Computed values

| Crystal | Symmetry | Functional | Remark | Result | experiment |
|---|---|---|---|---|---|
| rhombohedral Sb₈Se₉ | R-3m, #166 | r2SCAN+rVV10 | - | PDOS(E_F) of antimony 5s orbitals per eV per atom of Sb 0.004; PDOS(E_F) of antimony 5p orbitals per eV per atom of Sb 0.035; PDOS(E_F) of selenium 4p orbitals per eV per atom of Se 0.009 | - |
| orthorhombic RbNa₂GaO₃ | Cmcm, #63 | r2SCAN shifted to the HSE06 gap | - | refractive index n_a at 589 nm 1.72; b-axis refractive index at 589 nm 1.70; refractive index n_c at 589 nm 1.71 | - |
| tetragonal Ni₃Pt₅ | P4/mmm, #123 | r2SCAN meta-GGA | metallic, and in good metals electrons carry most of the heat | B/G 2.46; speed of sound (longitudinal) 4.63 km s⁻¹; v_t 2.37 km s⁻¹; mean sound speed 2.66 km s⁻¹; θ_D 331 K; amorphous limit of the lattice thermal conductivity 0.91 W/m-K | - |
| rhombohedral La₆ScTe₈ | R-3, #148 | r2SCAN+rVV10 | - | volume 33.1 Å^3/atom | - |
| cubic ordered Cd₀.₂₅Zn₀.₇₅S | P-43m, #215 | HSE06 hybrid DFT | - | computed band-gap energy 2.94 eV | Cd0.25Zn0.75S (alloy, P63mc): band gap = 3.2 eV (film, optical absorption) |
| PtTeBr2 | P-1 | r2SCAN+rVV10 | - | Br 4p electron count per atom (filled states) 5.3; bromine 4p band centre (filled states only, valence band top at zero) -2.54 eV | - |
| V2Ni3Pt4 | C2/m | r2SCAN meta-GGA | - | PDOS(E_F) of vanadium 3d orbitals per eV per atom of V 1.07; PDOS(E_F) of nickel 3d orbitals per eV per atom of Ni 0.94; PDOS(E_F) of platinum 5d orbitals per eV per atom of Pt 0.45 | - |
| BaPtIn6 | P4/mmm | r2SCAN meta-GGA | - | ħω_p 4.75 eV; rms band velocity at the Fermi level 8.88 ×10⁵ m/s; interconnect figure of merit ρλ 19.9 ×10⁻¹⁶ Ω m²; ω_p,min 3.32 eV; ħω_p (max) 5.33 eV; product of resistivity and electron mean free path along the most favourable axis 15.9 ×10⁻¹⁶ Ω m² | - |
| HoPtGe2 | Immm | r2SCAN meta-GGA | - | PDOS(E_F) of holmium 5d orbitals per eV per atom of Ho 0.37; PDOS(E_F) of platinum 5d orbitals per eV per atom of Pt 0.14; PDOS(E_F) of germanium 4s orbitals per eV per atom of Ge 0.029; PDOS(E_F) of germanium 4p orbitals per eV per atom of Ge 0.19 | - |
| trigonal TiMo₂Se₂S₄ | P3m1, #156 | r2SCAN+rVV10 | - | mass density 4.89 g/cm3 | - |
| Na3LiPt2O6 | C2/m | r2SCAN meta-GGA | - | m_e* (DOS) 2.4 m₀; electron effective density of states (Nc) at 300 K 9.1e+19 cm^-3; energy separation to the next conduction band 0.39 eV; effective mass (holes) 2.3 m₀; hole density-of-states effective mass 4.7 m₀; effective density of states for holes at T = 300 K 2.6e+20 cm^-3 | - |
| SrPd2ZnAl | I-4m2 | r2SCAN meta-GGA | - | bare intraband plasma frequency ħω_p 5.78 eV; minimum unscreened plasma energy over polarizations 4.63 eV; lowest volume plasmon energy E_p 11.61 eV; Q_LSP (−ε′/ε″) at 633 nm 1.4; solar absorptance of an opaque sample 28 %; visible light transmittance of a 10 nm film 41 % | - |